Simulation summary

PBEsol run on In2Ga2PAs2Sb (Pm, monoclinic) finished: volume = 26.1 Å³/atom
PBE+D3(BJ) run on 4Hb-tantalum(IV) selenide (P63/mmc, hexagonal) finished: volume = 20.9 Å³/atom [measured: volume 21.67 Å³/atom (diffraction)]